Within rVV10, AlPtCuMg (space group F-43m) is found to have a density of states within about 0.2 eV of the Fermi level of 0.299 states/eV per atom and a mean Fermi velocity of 10.59 10⁵ m/s. Within r²SCAN, chalcopyrite GaAgS2 (space group I-42d) ((001) in-plane biaxial strain of -3%) is found to have a lattice constant a of 5.583 Å, a lattice constant c of 10.85 Å, a density of 4.747 g/cm³, a mean distance to the nearest neighbour of 2.341 Å, a shortest distance from S to its first shell of neighbours of 2.281 Å and a longest distance from S to its first shell of neighbours of 2.521 Å. In experiments on unstrained GaAgS2 (I-42d), the density is 4.702 g/cm³ (298 K). In experiments on unstrained GaAgS2 (chalcopyrite, I-42d), a = 5.755, c = 10.28 Å (298 K). Within PBEsol, Zn4MoTi (space group F-43m) is found to have a Drude plasma energy (mean over directions) of 2.492 eV, a resistivity times mean free path, ρλ (mean over directions) of 24.01 10⁻¹⁶ Ω m², a Poisson's ratio (Hill average) of 0.257, a longitudinal speed of sound in a polycrystal of 5.826 km/s, a transverse speed of sound in a polycrystal of 3.331 km/s and an elastic Debye temperature of 459.2 K. Within r²SCAN, HP3-SiS2 ((001) in-plane biaxial strain of +0.8%) is found to have a volume of 22.4 Å³/atom. Measurements on unstrained SiS2 (I-42d) find a volume of 21.34 Å³/atom (diffraction). Within LAK, MoNbAl6 (space group Cmmm) is found to have a volume of 15.5 Å³/atom. CoNi5 (space group P-62m) (on the lattice of CoPd5) was studied in HSE03, where its calculated band gap equals 0.00 eV. Al2PSb (space group P-4m2) ((110) in-plane biaxial strain of -1%) was studied in optPBE-vdW, where its energy relative to the unstrained cell equals 1.628 meV/atom and its mean in-plane stress, positive in tension equals -1.018 GPa. SnIn2CaO6 (space group R3) ((10-10) in-plane biaxial strain of +1.5%) was studied in MACE-MPA-0 (machine-learned potential), where its volume equals 13.7 Å³/atom. Within r²SCAN, PtPdF6 (space group R-3) (remark: doubtful: two programs disagree under PBEsol) is found to have a lattice constant a of 5.034 Å. Experiment gives it a = 5.04, c = 14.18 Å (LiSbF6 type). Bi2Ni (space group C2/m) (at p = 1 GPa) was studied in PBEsol, where its volume equals 22.6 Å³/atom. Within MACE-MPA-0 (machine-learned potential), AlAgZr (space group P-6m2) (ε_[0001] = -1.5%, uniaxial) (remark: without LO-TO splitting) is found to have a highest zone-center phonon of 282 cm-1. Within PBEsol, PdAuIn (space group Imma) (on the lattice of NiAuIn) is found to have a lowest optical phonon at the zone centre (negative if imaginary) of -33.18 cm⁻¹. Fe2Gd (space group F-43m) was studied in PBEsol, where its lattice constant a equals 7.125 Å, its density equals 9.876 g/cm³ and its mean distance to the nearest neighbour equals 2.662 Å. AlGa2NP2 (space group Imm2) ((001) in-plane biaxial strain of -1%) was studied in revPBE0, where its calculated smallest direct gap equals 1.801 eV. VRh (space group P2/m) was studied in HSE06, where its formation energy equals -0.53 eV/atom. InScYN3 (space group Imm2) was studied in PBEsol, where its elastic Debye temperature equals 579.2 K.